B5N2As3 in R3m (at 3 GPa) was studied in PBEsol, where its softest optical mode frequency at q = 0 (negative if unstable) equals 95.73 cm-1.
BiPSe$_2$I$_2$ in Pm was studied in PET-OMat-S+D3(BJ) (machine-learned potential), where its softest optical mode frequency at q = 0 (negative if unstable) equals -51.42 cm-1.
Within rev-vdW-DF2, rhombohedral tungsten disulfide (at a pressure of 0.5 GPa) is found to have a softest optical mode frequency at q = 0 (negative if unstable) of 292.1 cm-1, a direction-averaged lattice contribution to the thermal conductivity at 300 K of 120.8 W m⁻¹ K⁻¹, a 300 K lattice thermal conductivity (LTC) transverse to the c axis of 179.2 W m⁻¹ K⁻¹, a c-axis κ$_{lat}$ at 300 K of 3.995 W m⁻¹ K⁻¹ and an average lattice thermal conductivity of the isotopically pure crystal at 300 K of 167.1 W m⁻¹ K⁻¹. Experiment gives WS2 (P63/mmc) at ambient pressure a thermal conductivity of 53 W/(m K) (bilayer), a thermal conductivity of 124 W/(m K) (in the basal plane, 295 K) and a thermal conductivity of 2.9 W/(m K) (along c, 295 K, frequency-domain thermoreflectance).
Within PET-MAD-S 1.6 (machine-learned potential), the sodium magnesium aluminum selenide NaMg$_2$AlSe$_4$ in I$\bar{4}$2m is found to have a softest optical mode frequency at q = 0 (negative if unstable) of 70.81 cm-1, a direction-averaged lattice contribution to the thermal conductivity at 300 K of 5.305 W m⁻¹ K⁻¹, a 300 K lattice thermal conductivity (LTC) transverse to the c axis of 5.330 W m⁻¹ K⁻¹, a c-axis κ$_{lat}$ at 300 K of 5.256 W m⁻¹ K⁻¹ and an average lattice thermal conductivity of the isotopically pure crystal at 300 K of 5.453 W m⁻¹ K⁻¹.
ruthenium diselenide in P4$_2$/mnm was studied in HSE06, where its softest optical mode frequency at q = 0 (negative if unstable) equals -55.77 cm-1.
Within PBEsol+D3(BJ), the indium aluminum arsenide InAl$_3$As$_4$ in Pmm2 is found to have a softest optical mode frequency at q = 0 (negative if unstable) of 57.81 cm-1.
Within r2SCAN, the cesium yttrium bismuth hydride CsYBiH in P3m1 is found to have a softest optical mode frequency at q = 0 (negative if unstable) of 43.55 cm-1, an average ε$_∞$ of 5.326, a long-wavelength refractive index n$_∞$ averaged over polarisation directions of 2.308 and an optical anisotropy Δn (n$_e$ − n$_o$) of -0.391.
Within r2SCAN, CaMoSe4 in I41/a is found to have a softest optical mode frequency at q = 0 (negative if unstable) of 18.14 cm-1.
Within PBEsol, Si3Ge2Sn in I-4m2 (-3.6% uniaxial strain along [001]) is found to have a softest optical mode frequency at q = 0 (negative if unstable) of 58.79 cm-1, a direction-averaged lattice contribution to the thermal conductivity at 300 K of 21.90 W m⁻¹ K⁻¹, a 300 K lattice thermal conductivity (LTC) transverse to the c axis of 26.19 W m⁻¹ K⁻¹ and an average lattice thermal conductivity of the isotopically pure crystal at 300 K of 23.82 W m⁻¹ K⁻¹.
anatase hafnia in I4$_1$/amd (at a pressure of 12 GPa) was studied in PBEsol, where its softest optical mode frequency at q = 0 (negative if unstable) equals 107.6 cm-1.
the lanthanum scandium lutetium oxide LaSc$_2$LuO$_6$ in P3m1 (with the lattice vectors of LaY$_2$LuO$_6$) was studied in PBEsol, where its softest optical mode frequency at q = 0 (negative if unstable) equals 49.76 cm-1, its average ε$_∞$ equals 4.938, its long-wavelength refractive index n$_∞$ averaged over polarisation directions equals 2.222 and its optical anisotropy Δn (n$_e$ − n$_o$) equals -0.032.
the Y-Pd-Li compound YPdLi$_4$ in F$\bar{4}$3m was studied in HSE06, where its softest optical mode frequency at q = 0 (negative if unstable) equals 39.19 cm-1.
Within r2SCAN, Ag2ZnSnTe4 in I-4 is found to have a softest optical mode frequency at q = 0 (negative if unstable) of 29.22 cm-1.
Within PET-OMat-S (machine-learned potential), the Ta-Pt compound Ta$_2$Pt$_3$ in I4/mmm is found to have a softest optical mode frequency at q = 0 (negative if unstable) of 23.86 cm-1.
kesterite-type Ag$_2$ZnGeSe$_4$ was studied in r2SCAN, where its softest optical mode frequency at q = 0 (negative if unstable) equals 20.60 cm-1, its direction-averaged lattice contribution to the thermal conductivity at 300 K equals 0.681 W m⁻¹ K⁻¹, its 300 K lattice thermal conductivity (LTC) transverse to the c axis equals 0.699 W m⁻¹ K⁻¹, its c-axis κ$_{lat}$ at 300 K equals 0.644 W m⁻¹ K⁻¹ and its average lattice thermal conductivity of the isotopically pure crystal at 300 K equals 0.682 W m⁻¹ K⁻¹.
HfVSe$_2$Te$_2$ in P$\bar{3}$m1 was studied in r2SCAN+D3(BJ), where its softest optical mode frequency at q = 0 (negative if unstable) equals 28.55 cm-1.
the indium gallium nitride InGa$_6$N$_7$ in R3m was studied in r2SCAN, where its softest optical mode frequency at q = 0 (negative if unstable) equals 55.61 cm-1, its direction-averaged lattice contribution to the thermal conductivity at 300 K equals 86.81 W m⁻¹ K⁻¹, its 300 K lattice thermal conductivity (LTC) transverse to the c axis equals 105.2 W m⁻¹ K⁻¹, its c-axis κ$_{lat}$ at 300 K equals 50.03 W m⁻¹ K⁻¹ and its average lattice thermal conductivity of the isotopically pure crystal at 300 K equals 102.9 W m⁻¹ K⁻¹.
Nb$_4$GeSn$_3$ in P$\bar{4}$3m was studied in HSE06, where its softest optical mode frequency at q = 0 (negative if unstable) equals -64.77 cm-1.
Within r2SCAN, Lu2C3N6 in R-3c (on the lattice of Sc2C3N6) is found to have a softest optical mode frequency at q = 0 (negative if unstable) of -42.57 cm-1.
Within r2SCAN, RbTlCuAuI$_4$ in C2 (uniaxial [100] strain of +1%) is found to have a softest optical mode frequency at q = 0 (negative if unstable) of 19.20 cm-1.
Within r2SCAN, the Ca-Pt-Zn-Al compound CaPt$_3$ZnAl in P2/m is found to have a softest optical mode frequency at q = 0 (negative if unstable) of 58.29 cm-1.
Within rVV10, Bi2S2Se in R-3m is found to have a softest optical mode frequency at q = 0 (negative if unstable) of 41.48 cm-1.
Sc2AlN3 in I4/mmm was studied in PBEsol, where its softest optical mode frequency at q = 0 (negative if unstable) equals 139.5 cm-1.
Within r2SCAN, GaAl$_3$N$_2$P$_2$ in Cmm2 is found to have a softest optical mode frequency at q = 0 (negative if unstable) of 148.1 cm-1.
the Ti-Ta-Pd compound Ti$_2$TaPd in P4/mmm was studied in PBEsol, where its softest optical mode frequency at q = 0 (negative if unstable) equals 117.0 cm-1, its phonon-limited basal-plane resistivity at 300 K equals 16.18 uOhm cm, its phonon-limited electrical resistivity ρ$_c$ at 300 K equals 33.07 uOhm cm, its total EPC strength λ equals 0.451 and its electronic MFP λ$_e$ (T = 300 K) equals 4.710 nm.
Li$_2$MoOF$_5$ in Cm was studied in PET-OMat-S (machine-learned potential), where its softest optical mode frequency at q = 0 (negative if unstable) equals 159.1 cm-1.
Within PBEsol, the V-Ta-Ir compound V$_2$TaIr in P4$_2$/mmc is found to have a softest optical mode frequency at q = 0 (negative if unstable) of 114.3 cm-1, a phonon-limited basal-plane resistivity at 300 K of 33.91 uOhm cm, a phonon-limited electrical resistivity ρ$_c$ at 300 K of 35.51 uOhm cm, a total EPC strength λ of 0.427 and an electronic MFP λ$_e$ (T = 300 K) of 4.487 nm.
Within r2SCAN+D3(BJ), magnesium scandium selenide in R$\bar{3}$m is found to have a softest optical mode frequency at q = 0 (negative if unstable) of 20.29 cm-1.
Within PBEsol, Cs2Au2Se3S in Amm2 is found to have a softest optical mode frequency at q = 0 (negative if unstable) of 19.03 cm-1.
Within r2SCAN, In$_2$Ga$_3$P$_3$As$_2$ in R3m is found to have a softest optical mode frequency at q = 0 (negative if unstable) of 39.92 cm-1, a direction-averaged lattice contribution to the thermal conductivity at 300 K of 19.74 W m⁻¹ K⁻¹ and a 300 K lattice thermal conductivity (LTC) transverse to the c axis of 22.93 W m⁻¹ K⁻¹.
Within EAM (force field), the Co-Ni-Fe compound CoNiFe in Imm2 is found to have a softest optical mode frequency at q = 0 (negative if unstable) of 155.1 cm-1.
Within PET-OMat-S (machine-learned potential), the Sc-Ni-Zn compound Sc$_3$Ni$_2$Zn in P4/mmm (biaxially strained by -1.2% in the (100) plane) is found to have a softest optical mode frequency at q = 0 (negative if unstable) of 88.78 cm-1.